[r2SCAN meta-GGA] Zr6Co16Si7 (Fm-3m), dilute B solute on Si's site (remark: with a chemical potential of -1.77 eV for the replaced atom): impurity solution energy relative to its pure element = 0.05 eV
[r2SCAN+rVV10] 2H-molybdenum disulfide (0001) (P6_3/mmc, no. 194), terminated by S over Mo: E_surf = 0.18 J m-2
[HSE06 hybrid DFT] AgPtO2 (P2/m), F on O's site, site 2n at 0.41 0.5 0.77: (+1/0) donor level above the valence band = 1.61 eV, (+1/0) donor level below the conduction band = 0.04 eV
[r2SCAN with HSE06 band edges] In7GeIrO8 (F-43m, no. 216), vacant Ir site (Va_Ir): number of unpaired spins in charge state +2 = 1, number of unpaired spins in charge state +1 = 0.00
[r2SCAN meta-GGA] ilmenite-type magnesium metagermanate (R-3, no. 148): shortest Ge–O distance = 1.86 Å, shortest Mg–O distance = 2.02 Å
[r2SCAN meta-GGA] D03 triiron silicide (111), terminated by a half-occupied layer of Fe over Fe and Fe and, on the other side, terminated by a half-occupied layer of Fe over Si: γ_avg = 2.37 J m-2, isotropic part of the mean tensile surface stress = 1.9 N/m
[r2SCAN meta-GGA] K2BeF4 (Pnma), (100) surface, ending in K (out of KF) over F (out of KF), K, 3 F, Be, Be, 3 F, K, KF, KF and K: K surface-atom displacement along the outward normal, referenced to the slab center = -0.08 Å
[r2SCAN meta-GGA] wurtzite BeO (P63mc), F on O's site next to a vacancy of Be: (+2/+1) double donor level above the valence band = -0.69 eV, (+1/0) donor level above the valence band = 0.51 eV, (0/-1) acceptor level above the valence band = 1.23 eV, (-1/-3) transition level above the valence band = 8.37 eV
[CCSD(T) embedded in RPA+] ZrO2, S migration by the vacancy mechanism, monoclinic, on O's site, paired with a vacancy of O, charge 0 (remark: In HSE06, in the smaller cell, the end of a hop relaxed to below the form that HSE06's barrier counts from, so that barrier may be too low by about 0.1 eV; this method missed its lab check): migration barrier along [0 1 0] = 2.59 eV
[HSE06 hybrid DFT] BeGeN2 (Pna2_1, no. 33), substitutional O on the N site (O_N), site 4a at 0.07 0.12 0.37: (+1/-1) transition level above the valence band = 3.60 eV, (+1/-1) transition level below the conduction band = 1.42 eV
[HSE06 hybrid DFT] gallium arsenide, substitutional Se on the As site neighboring substitutional Cu on the Ga site (Se_As–Cu_Ga) (remark: shallow levels aren't counted): highest stable charge state = 0 e, lowest stable q = -1 e
[r2SCAN meta-GGA] Mg8ZnGa2 (C2/m), (100) surface, ending in Mg over Ga, Mg and Mg: workfunction = 3.85 eV
[r2SCAN meta-GGA] ordered Hf0.75Ti0.25N (0001) (R-3m, no. 166), terminated by a half-occupied layer of Hf over N, Hf and N: Hf surface-atom displacement along the outward normal, referenced to the slab center = -0.19 Å
[r2SCAN meta-GGA] CuGa2AsSe2 (I-4m2), self-trapped electron (remark: no self-trapped carrier was found): trapping energy = 0.00 eV
[r2SCAN meta-GGA] ZnF2 (Pbcn): V/N = 11.3 Å³/atom; vs measured: ZnF2 (P42/mnm): volume 11.55 Å³/atom (diffraction)
[r2SCAN meta-GGA] AgGaSeS (Cc), (11-1) surface, ending in Ag over S, from the bulk band edges: EA = 4.49 eV
[HSE06 hybrid DFT] SrZn2Sb2 (P-3m1, no. 164), vacant Sr site (Va_Sr): (0/-1) acceptor level above the valence band = 0.01 eV, (0/-1) acceptor level below the conduction band = 0.36 eV, (-1/-2) double acceptor level above the valence band = 0.05 eV, (-1/-2) double acceptor level below the conduction band = 0.33 eV
[RPA+ on r2SCAN's orbitals] gallium antimonide, diffusion of interstitial Cu, charge state +1: 3D migration barrier = 0.15 eV
[r2SCAN meta-GGA] SrTi2O5 (001) (Cmcm, no. 63), terminated by a half-occupied layer of SrO over O: isotropic part of the surface stress tensor (positive for tension) = -0.4 N/m
[r2SCAN+rVV10] CaZn2Sb2 (P-3m1), (10-11) surface, ending in Zn over Sb: Zn surface-atom displacement along the outward normal, referenced to the slab center = -0.69 Å
[HSE06 hybrid DFT] aluminum nitride, vacant Al site neighboring substitutional B on the Al site (Va_Al–B_Al) (remark: B_Al–v_Al(+3) can rearrange into a lower defect; the host may rearrange around B_Al–v_Al(+3); B_Al–v_Al can rearrange into a lower defect): metastable (+3/+2) triple donor level above the valence band = 0.33 eV, metastable (+3/+2) triple donor level below the conduction band = 5.27 eV
[r2SCAN meta-GGA] Co3Ni7 (510) (C2/m, no. 12), terminated by Co3Ni7 over Co3Ni7: Co surface-atom displacement along the outward normal, referenced to the slab center = -0.04 Å, Ni surface-atom displacement along the outward normal, referenced to the slab center = -0.04 Å
[HSE06 hybrid DFT] KHTeOF4 (001) (P2_1, no. 4), terminated by F over TeF, from the bulk band edges: EA = 1.57 eV
[r2SCAN meta-GGA] Na4UO5 (110) (I4/m, no. 87), terminated by Na over O: E_surf = 0.47 J m-2